First-principles data

CaLa3Rh4O14 (R-3m) by r2SCAN, harmonic => lowest optical phonon at Γ (negative if imaginary) by r2SCAN 45 cm⁻¹, highest phonon at Γ without the LO shift by r2SCAN 586 cm⁻¹, lowest phonon among the waves that double the cell (negative if imaginary) by r2SCAN 54 cm⁻¹, most imaginary phonon (negative, or 0 if there is none) by r2SCAN 0 cm⁻¹, top of the phonon spectrum by r2SCAN 607 cm⁻¹, mean phonon frequency by r2SCAN 329 cm⁻¹
Na2BaO (I4/mmm) by r2SCAN, harmonic => lowest optical phonon at Γ (negative if imaginary) by r2SCAN 33 cm⁻¹, highest phonon at Γ without the LO shift by r2SCAN 302 cm⁻¹, lowest phonon among the waves that double the cell (negative if imaginary) by r2SCAN 10 cm⁻¹, most imaginary phonon (negative, or 0 if there is none) by r2SCAN 0 cm⁻¹, top of the phonon spectrum by r2SCAN 376 cm⁻¹, mean phonon frequency by r2SCAN 126 cm⁻¹
ZnBe15O16 (P-4m2), at: X by r2SCAN, harmonic => lowest optical phonon at Γ (negative if imaginary) by r2SCAN 70 cm⁻¹, highest phonon at Γ without the LO shift by r2SCAN 1089 cm⁻¹, lowest phonon among the waves that double the cell (negative if imaginary) by r2SCAN 37 cm⁻¹, most imaginary phonon (negative, or 0 if there is none) by r2SCAN 0 cm⁻¹, top of the phonon spectrum by r2SCAN 1093 cm⁻¹, mean phonon frequency by r2SCAN 609 cm⁻¹
wurtzite lithium fluoride by r2SCAN, harmonic => lowest optical phonon at Γ (negative if imaginary) by r2SCAN 152 cm⁻¹, highest phonon at Γ without the LO shift by r2SCAN 547 cm⁻¹, lowest phonon among the waves that double the cell (negative if imaginary) by r2SCAN 108 cm⁻¹, most imaginary phonon (negative, or 0 if there is none) by r2SCAN 0 cm⁻¹, top of the phonon spectrum by r2SCAN 690 cm⁻¹, mean phonon frequency by r2SCAN 359 cm⁻¹ [measured: LiF (Fm-3m): highest zone-centre phonon 305.2 cm⁻¹]
t-hafnium oxide by r2SCAN, harmonic => lowest optical phonon at Γ (negative if imaginary) by r2SCAN 60 cm⁻¹, highest phonon at Γ without the LO shift by r2SCAN 676 cm⁻¹, lowest phonon among the waves that double the cell (negative if imaginary) by r2SCAN 27 cm⁻¹, most imaginary phonon (negative, or 0 if there is none) by r2SCAN 0 cm⁻¹, top of the phonon spectrum by r2SCAN 733 cm⁻¹, mean phonon frequency by r2SCAN 358 cm⁻¹ [measured: HfO2 (P21/c): highest zone-centre phonon 773 cm⁻¹ (Raman scattering)]
K2ZrO3 (Cmc21) by r2SCAN+rVV10, harmonic => lowest optical phonon at Γ (negative if imaginary) by r2SCAN 88 cm⁻¹, highest phonon at Γ without the LO shift by r2SCAN 734 cm⁻¹, lowest phonon among the waves that double the cell (negative if imaginary) by r2SCAN 55 cm⁻¹, most imaginary phonon (negative, or 0 if there is none) by r2SCAN 0 cm⁻¹, top of the phonon spectrum by r2SCAN 765 cm⁻¹, mean phonon frequency by r2SCAN 275 cm⁻¹
Na2N (Fmm2) by r2SCAN+rVV10, harmonic => lowest optical phonon at Γ (negative if imaginary) by r2SCAN -52 cm⁻¹, highest phonon at Γ without the LO shift by r2SCAN 1890 cm⁻¹, lowest phonon among the waves that double the cell (negative if imaginary) by r2SCAN -127 cm⁻¹, frequency of the most imaginary phonon by r2SCAN with dispersion forces (negative, or 0 if there is none) -127 cm⁻¹, top of the phonon spectrum by r2SCAN 1890 cm⁻¹
RbBaP (P-421m), element: Ba by r2SCAN+rVV10, harmonic => lowest optical phonon at Γ (negative if imaginary) by r2SCAN 20 cm⁻¹, highest phonon at Γ without the LO shift by r2SCAN 218 cm⁻¹, lowest phonon among the waves that double the cell (negative if imaginary) by r2SCAN 24 cm⁻¹, most imaginary phonon (negative, or 0 if there is none) by r2SCAN 0 cm⁻¹, top of the phonon spectrum by r2SCAN 234 cm⁻¹, mean phonon frequency by r2SCAN 102 cm⁻¹